Simulation summary

Ge2N2O (space group Cmc21) (+1% uniaxial strain along [010]) was studied in MGGAC, where its computed smallest valence-to-conduction band gap at the same k-point equals 4.027 eV. cassiterite (SnO2) (uniaxially strained by +3.6% along [001]) was studied in r²SCANh, where its computed smallest valence-to-conduction band gap at the same k-point equals 2.365 eV. Measurements on unstrained SnO2 (tetragonal, P42/mnm) find a band gap of 3.54 eV (300 K). rhombohedral beryllium cadmium zinc telluride BeCdZn2Te4 (space group R3m, No. 160) was studied in MS-PBEl (remark: doubtful: the cell isn't fully relaxed), where its computed smallest valence-to-conduction band gap at the same k-point equals 1.280 eV. Within HSE06, K2CaIBr3 (space group Cm) (+3% uniaxial strain along [010], other dimensions held) is found to have a computed smallest valence-to-conduction band gap at the same k-point of 4.653 eV. NiAs-type MgTe (space group P63/mmc) was studied in B1WC, where its computed smallest valence-to-conduction band gap at the same k-point equals 2.765 eV. When MgTe (F-43m) is measured, the band gap is 3.67 eV (2 K). Within r²SCAN+SOC, rhombohedral BiZn3Ca3Sb2H3 (space group R3, No. 146) is found to have a computed smallest valence-to-conduction band gap at the same k-point of 1.382 eV. Within GFN1-xTB (tight binding), anatase TiO2 (space group I41/amd, No. 141) (uniaxially strained by +1.6% along [001]) is found to have a computed smallest valence-to-conduction band gap at the same k-point of 1.792 eV. Measurements on unstrained TiO2 (anatase, I41/amd) find a smallest direct gap of 3.98 eV (experiment quoted from earlier work). orthorhombic Ga3InPAs3 (space group Amm2, No. 38) was studied in r2SCAN, where its computed smallest valence-to-conduction band gap at the same k-point equals 0.505 eV.